At the DFT (r2SCAN) level, Ta2WRu (Fm-3m) (remark: doubtful: two programs disagree under PBEsol) shows a λep of 0.117.
According to HSEsol, CoZr5 (P4/mmm, tetragonal) (+4.5% shear deformation between [100] and [001]) (remark: without LO-TO splitting) has a highest-frequency Γ mode without LO–TO splitting of 215 cm⁻¹.
At the PBEsol+D3(BJ) level, Hg3I3Sb (Pm, monoclinic) shows an electron effective mass of 0.06 mₑ.
According to hybrid DFT (HSE06), Cd2CsMg2P3 (R-3m, rhombohedral) (remark: without LO-TO splitting) has a highest-frequency Γ mode without LO–TO splitting of 383 cm⁻¹.
According to GAM, Ag3HfKSe4 (P-43m, cubic) has a static relative permittivity of 6.5.
At the DFT (PBEsol) level, MgHgTe2 (P-4m2) shows a volume of 33.9 Å^3/atom.
According to DFT (PBEsol), B2CoNiSc (I-4m2, tetragonal) has a lowest optical phonon frequency at Γ (imaginary shown as negative) of 235.6 cm⁻¹, a ρph(300 K) in the ab plane of 11.52 μΩ-cm, a phonon contribution to the c-axis resistivity at 300 K of 5.693 μΩ-cm, a λep of 0.241 and an electronic mean free path at T = 300 K of 12.08 nm.
Experiment gives Ti2Sn (P63/mmc) a = 4.653, c = 5.7 Å (diffraction). According to DFT (r2SCAN), Ti2Sn (P63/mmc) has a unit-cell parameter a of 4.734 Å, a lattice constant c of 5.624 Å, a mass per unit volume of 6.525 g/cm³ and an average nearest-neighbor distance ⟨dNN⟩ of 2.759 Å.